1. monoclinic La2Sc4As2S in Cm, (001)-plane biaxial strain: -2.4%: DFT (r2SCAN) volume 23.6 Å³ per atom
2. monoclinic Na2YBiTe4 in P2/m: DFT (PBEsol) volume 31.4 Å³ per atom
3. rhombohedral WNi2Si3 in R3m: DFT (PBEsol) volume 13.6 Å³ per atom
4. rhombohedral Mg4SnSe5 in R-3m: DFT (r2SCAN) hole mass (harmonic mean over directions) 0.679 m_e
5. trigonal Na2Ta2Se3S in P3m1, (0001)-plane biaxial strain: -1%: hybrid DFT (HSE06) (remark: doubtful) hole mass (harmonic mean over directions) 0.616 m_e
6. orthorhombic HfZr6In in Amm2: r²SCAN+SOC density of states within about 0.4 eV of the Fermi level 1.156 states/eV per atom
7. tetragonal Fe2Pd9Bi in I4/mmm, under 7.5 GPa: DFT (PBEsol) (remark: not the ground state) volume 14.4 Å³ per atom
8. hexagonal Mn6BSi2 in P-62m, spin-restricted: DFT (PBEsol) volume 10.1 Å³ per atom
9. RuAl2 in Fddd, +3.6% uniaxial strain along [010]: hybrid DFT (HSE06) calculated band gap 0.58 eV [experimental value: unstrained RuAl2 (Fddd): band gap = 0.3 eV (polycrystal, 95% dense, Arrhenius fit of resistivity above 500 K)]
10. hexagonal SrPtAg4 in P-6m2: DFT (r2SCAN) formation energy -0.30 eV per atom
11. rhombohedral Mn2Ti3GaS8 in R-3m: MACE-MPA-0 (machine-learned potential) (remark: not the ground state) bulk modulus 84 GPa
12. tetragonal VPt in P4/nmm: DFT (r2SCAN) volume 14.5 Å³ per atom [experimental value: VPt (P4/mmm): volume = 14.08 Å³/atom (diffraction)]
13. trigonal Ba3Ta2CrO9 in P-3m1, under uniaxial strain of +2% in the [0001] direction: MN12-SX calculated band gap 0.00 eV
14. trigonal In2AlP2As in P3m1, +1.6% biaxial strain parallel to (0001), zero out-of-plane strain: DFT (PBEsol) hole mass (harmonic mean over directions) 0.125 m_e, energy relative to the unstrained cell 6.144 meV/atom, mean in-plane stress, positive in tension 2.448 GPa
15. cubic Cs2KRhF6 in Fm-3m: PET-MAD-S 1.6 (machine-learned potential) formation energy -2.69 eV per atom
16. tetragonal K2MgCl2I2 in I4/mmm, under 0.5 GPa: GW (G0W0@PBEsol) calculated band gap 6.02 eV